First-principles data

* rhombohedral AuCu4(10-11) surface in R-3m, no. 166, 9.2 Å film: EAM (force field) surface formation energy 1.4 J m-2 [experiment: Cu0.8Au0.2 (alloy): mean surface energy = 1.16 J/m² (1123 K)]
* α-Ta(111) surface, 7.6 Å film: PET-OMat-S (machine-learned potential) surface formation energy 2.5 J m-2 [experiment: Ta (bcc, Im-3m): mean surface energy = 2.8 J/m²]
* wurtzite SiGe in P63mc, (11-20) surface, 7.9 Å film, hydrogen-capped: HSE06@PBE calculated direct gap Eg,dir 2.848 eV
* triclinic HfO8Ti2V in P-1, no. 2: PBEsol mass per unit volume 5.866 g/cc, average nearest-neighbor distance 1.939 Å, unit-cell parameter a 4.635 Å, unit cell dimension b 5.503 Å, cell parameter along the c axis 5.506 Å, avg. distance from Ti to its 6 NNs 1.963 Å
* trigonal PtS2Se2Sn in P3m1, no. 156, neutral Sn-on-Se antisite defect (SnSe) (next to 3 Pt), 24-atom cell, from the pure elements: r²SCAN+D3(BJ)-ATM E_form 1.2 eV
* 3R-S2W in R3m, no. 160, two-dimensional crystal, 1 layer: HSE06 ionization potential 6.1 eV [experiment: S2W (R3m): ionisation energy = 5.74 eV (film, 1 layer)]
* tetragonal Ag2HgSiTe4(100) surface in I-42m, no. 121, 6.3 Å film: HSEsol calculated bandgap energy 1.6 eV
* scheelite-type NaO4I in I41/a, (001) surface, 8.8 Å film: PET-MAD-S 1.6 (machine-learned potential) surface formation energy 0.3 J m-2
* monoclinic ordered Hf0.5Ti0.5Se2 in C2/m, no. 12, two-dimensional crystal, 1 layer: PET-OMAD-S (machine-learned potential) (remark: doubtful: it includes the strain energy of another functional's geometry) formation energy -1.2 eV per atom
* HfTiO4 in P21212, F substituting for O (next to 2 Hf and 1 Ti), 12.5% F: PBEsol unit-cell parameter a 4.712 Å, unit cell dimension b 5.163 Å, cell parameter along the c axis 5.678 Å, average distance from the dopant site to its 3 nearest neighbors 2.190 Å, atomic volume change ΔΩ/Ω0 2.669 %
* hexagonal B2Ru3Y in P6/mmm, no. 191: r2SCAN unit-cell parameter a 5.479 Å, cell parameter along the c axis 3.023 Å, mass per unit volume 8.742 g/cc, average nearest-neighbor distance 2.327 Å, avg. distance from Y to its 20 NNs 3.128 Å [experiment: a = 5.483, c = 3.022 Å (295 K, powder X-ray diffraction)]
* orthorhombic AlAs2Ga2Sb(010) surface in Imm2, no. 44, 18.8 Å film: HSE06@PBE electron affinity 3.9 eV
* CdI2-type O2Pt, two-dimensional crystal, 1 layer: rev-vdW-DF2 average electron effective mass 1.43 m_0
* hexagonal CHfNNb(11-20) surface in P-6m2, no. 187, 5.6 Å film: PBE E_vac − EF 2.9 eV
* Li4Mg3Bi in Im-3m: r2SCAN bulk modulus 29 GPa
* trigonal TaTiW2 in P-3m1, no. 164: MS2 electronic density of states near the Fermi level (within about 0.4 eV) 1.011 states/eV per atom
* monoclinic Al5GaP6 in Cm, no. 8, neutral Ga-on-Al antisite defect (GaAl) (site 1 of 5), 36-atom cell, from the pure elements: PBE E_form 0.4 eV
* Hf2SnGeO8 in Immm: PBEsol ε(0) 19
* ZrCl in R-3m: PBE+D3(BJ) atomic volume 22 Å³ per atom [experiment: volume = 22.37 Å³/atom (diffraction)]
* zinc blende BP(110) surface in F-43m, no. 216, 20.9 Å film: PBE ionization potential 5.5 eV
* In6STe5, two-dimensional crystal: LDA (remark: doubtful) ionization potential 5.8 eV
* ordered Hf0.5Ti0.5Te2, two-dimensional crystal: PBEsol unit-cell parameter a 3.764 Å, unit cell dimension b 6.579 Å, separation of the outermost nuclei along the surface normal 3.573 Å
* NiCuO4 in Imma: CHGNet 0.3.0 (machine-learned potential) atomic volume 11 Å³ per atom
* trigonal ordered GaP0.5As0.5(11-20) surface in P3m1, no. 156, 9.8 Å film: PBEsol surface formation energy 0.7 J m-2
* monoclinic NbS4W in Cm, no. 8, two-dimensional crystal, 2 layers: PBE+D3(BJ) cleavage energy 0.6 J m-2
* NaMgF3 in Pnma, neutral F vacancy (3-fold site), 40-atom cell: r2SCAN displacement d_max of the most displaced host atom 0.087 Å
* monoclinic InN6Sc5 in C2/m, no. 12: SevenNet-0 (machine-learned potential) formation energy -1.6 eV per atom
* α-quartz GeO2: PBE elastic stiffness c44 33.23 GPa, Hill-averaged Poisson ratio 0.222, polycrystalline longitudinal sound velocity 4.239 km/s, polycrystalline shear wave velocity 2.534 km/s, θD^el 343.1 K [experiment: C44 = 38.6 GPa (single crystal, Brillouin scattering), longitudinal speed of sound = 4.1 km/s (α-quartz, polycrystal), transverse speed of sound = 2.55 km/s (α-quartz, polycrystal); GeO2 (amorphous): Poisson's ratio = 0.192; GeO2 (rutile, P42/mnm): Debye temperature = 773.3 K (293 K, from elastic constants, Hill average of single-crystal elastic constants, ultrasonic pulse)]
* diamond cubic Si in Fd-3m, Ga substituting for Si, 1 in 54: SCC-DFTB (tight binding) calculated largest eigenvalue gap in the neighborhood of the Fermi level 1.139 eV, calculated E_gap (HOMO-LUMO) 0.000 eV [experiment: undoped Si (diamond structure, Fd-3m): band gap = 1.1 eV (0 K)]
* trigonal GaIn2Sb3 in P3m1, no. 156: PBEsol atomic volume 33 Å³ per atom
* trigonal Ga2SiTe(11-20) surface in P3m1, no. 156, 4.1 Å film: HSE06+D3(BJ) electron affinity 3.6 eV
* β-InCl in Cmcm, neutral H interstitial, 24-atom cell, Cl-rich: PET-MAD-S 1.6 (machine-learned potential) E_form 1.4 eV